According to evGW0@r²SCAN, GeAs2Te4 [R-3m] (+2.4% biaxial strain in the (0001) plane) (remark: doubtful) has a theoretical band gap Eg of 0.31 eV.
According to HSE, rhombohedral LaScS2 [R-3m] (same cell size and shape as LaYS2) has a theoretical band gap Eg of 0.00 eV.
According to LDA, Na2AgNbO4 [I-42m] has a theoretical band gap Eg of 1.67 eV.
According to TPSS, cubic AlNbO4 [F-43m] has a theoretical band gap Eg of 5.26 eV.
At the DD-r²SCANH+SOC level, RbLiCl2 [P4/nmm] shows a theoretical band gap Eg of 8.41 eV.
According to HSE, triclinic MgZn3Ge4As8 [P1] has a theoretical band gap Eg of 1.08 eV.
According to r²SCANh, monoclinic CsKCd2SPo2 [Cm] ((001) plane strained biaxially by +2.4%) has a theoretical band gap Eg of 1.87 eV.
According to HSE, tetragonal In3Ga2AlP6 [P-4m2] (same cell size and shape as In3Ga2AlAs6) has a theoretical band gap Eg of 1.33 eV.
According to MN15-L, monoclinic Au3In2GaO6 [C2/m] has a theoretical band gap Eg of 0.18 eV.
According to HSE, BaCd4La [F-43m] (on the lattice of BaMg4La) has a theoretical band gap Eg of 0.00 eV.
In the lab, TiB2 (P6/mmm) shows a band gap of 0 eV (a metal, no gap). At the HSEsol level, hexagonal TiB2 shows a theoretical band gap Eg of 0.00 eV.
According to DD-RSH-CAM, orthorhombic Cs2AsNO6 [Pmm2] has a theoretical band gap Eg of 7.85 eV.
At the HSE level, rhombohedral MgGeTe2 [R-3m] shows a theoretical band gap Eg of 0.64 eV.
At the HSE level, rhombohedral ordered Sn0.5Ge0.5 [R-3m] ((0001) plane strained biaxially by -1%) shows a theoretical band gap Eg of 0.00 eV.
According to sX-LDA, SrBe2As2 [I4/mmm] has a theoretical band gap Eg of 0.92 eV.
At the HSE level, orthorhombic Mg2Zr3In3 [C222] shows a theoretical band gap Eg of 0.00 eV.
At the PBEsol+DMFT level, Ti2N [Pnnm] (on the lattice of Hf2N) shows a theoretical band gap Eg of 0.00 eV.
According to r²SCAN, SiGe3C4 [P-43m] has a theoretical band gap Eg of 2.04 eV.
According to r²SCANh, triclinic ZnScAlSSe3 [P1] has a theoretical band gap Eg of 3.10 eV.
According to r²SCAN, cubic MgAuCuSn [F-43m] (same cell size and shape as MgNiCuSn) has a theoretical band gap Eg of 0.00 eV.
According to HSE, trigonal MnTe2 [P-3m1] (same cell size and shape as VTe2) has a theoretical band gap Eg of 0.00 eV.
According to HSE, rhombohedral Mg2SnGeSe6 [R3] has a theoretical band gap Eg of 0.67 eV.
According to HSE, trigonal Ba2LaS3 [P-3m1] (same cell size and shape as Ca2LaS3) has a theoretical band gap Eg of 0.00 eV.
When ZnTe (P63mc) is measured, the band gap is 2.3 eV (nanostructure, micro-photoluminescence of single nanowires at room temperature). According to vdW-DF3-opt2, hexagonal ZnTe [P6_3mc] has a theoretical band gap Eg of 1.12 eV.
At the RS-DDH level, rhombohedral KNaO6At2 [R3] shows a theoretical band gap Eg of 2.89 eV.
According to HSE, CaSrSi [F-43m] has a theoretical band gap Eg of 0.94 eV.
At the LDA level, HfTa2WO10 [P4] (on the lattice of HfV2WO10) shows a theoretical band gap Eg of 1.73 eV.
According to PBEsol+SOC, tetragonal MgInGaTe4 [I-4] has a theoretical band gap Eg of 0.92 eV.
At the HSE level, rhombohedral CdScAsS [R3m] shows a theoretical band gap Eg of 2.21 eV.
In the lab, ZnO0.5S0.5 (alloy) shows a band gap of 2.6 eV (films by pulsed laser deposition and ALD). At the GGA-PBEsol level, Zn2OS [I-42d] (-2.4% biaxial strain in the (100) plane) shows a theoretical band gap Eg of 1.18 eV.
In experiments on unstrained Sn (α (gray tin), Fd-3m), the band gap is 0.0 eV (zero-gap). According to mBEEF, diamond cubic Sn ((110)-plane biaxial strain: +1%, cell clamped out of plane) has a theoretical band gap Eg of 0.00 eV.
At the HSE12s level, tetragonal BaCaAlAu2 [I-4m2] shows a theoretical band gap Eg of 0.00 eV.